First-principles data

crystal, symmetry, system, measured, method, remark, result
indium sulfide In2S3, "R-3c, rhombohedral", -, "In2S3 (β, tetragonal, spinel type, I41/amd): smallest direct gap = 2.03 eV", LDA (VWN), -, computed minimum direct energy gap 0.468 eV
lead telluride PbTe, "P6_3/mmc, hexagonal", -0.8% uniaxial strain along [11-20], -, SevenNet-l3i5 (machine-learned potential), -, frequency of the lowest Γ-point optical mode (negative values denote imaginary frequencies) 19.92 cm⁻¹
tantalum boride TaB3, "C2/m, monoclinic", -, -, HSE06 hybrid DFT, -, mean atomic volume 10 Å³ per atom
LaNi2P2, I4/mmm, -, volume = 15.47 Å³/atom (diffraction), DFT (PBEsol), -, mean atomic volume 15 Å³ per atom
Sn5Se7, C2/m, -, -, DFT (PBEsol), -, a-axis lattice constant 13.08 angstrom; unit-cell parameter b 4.013 angstrom; cell parameter along the c axis 12.28 angstrom; calculated density 6.097 g cm⁻³; mean nearest-neighbour distance 2.755 angstrom; lattice parameter β (conventional cell) 104.3 deg
intermetallic TiNb5, "Cmmm, orthorhombic", at 7.5 GPa, -, HSE06 hybrid DFT, without LO-TO splitting, top zone-centre optical mode 239 cm⁻¹
Cd3HgZn2Se6, P1, -, -, DFT (PBEsol), -, B0 56 GPa
Co6ZnGaSn4, P6/mmm, -, -, r2SCAN meta-GGA, doubtful, ΔHf 0.0 eV per atom
Ga3AlSb3As, "Cm, monoclinic", -, -, PBEsol+D3, -, directional harmonic mean hole mass ⟨1/mh*⟩⁻¹ 0.063 m_e
CdSnAsSb, "I2_12_12_1, orthorhombic", -, -, TM, doubtful: it includes the strain energy of another functional's geometry, ΔHf 0.0 eV per atom
CaMg3La2, P4/mmm, on the lattice of SrMg3La2, -, r2SCAN meta-GGA, -, "density of states N(E) averaged over approximately EF ± 0.2 eV 0.868 states/eV per atom; Drude ħω_p (rms average over x, y and z) 2.648 eV; Drude ħω_p (ab-plane component) 2.617 eV; Drude plasma frequency for light polarized along c 2.710 eV; orientation-averaged ρλ product 26.45 10⁻¹⁶ Ω m²; ρλ figure of merit for basal-plane transport 26.23 10⁻¹⁶ Ω m²"
InSbF6, C2/m, -, -, r2SCAN meta-GGA, -, "frequency of the lowest Γ-point optical mode (negative values denote imaginary frequencies) -29.63 cm⁻¹; relative permittivity εr (electronic contribution, averaged over directions) 2.593; zero-frequency electronic refractive index (directional average) 1.610"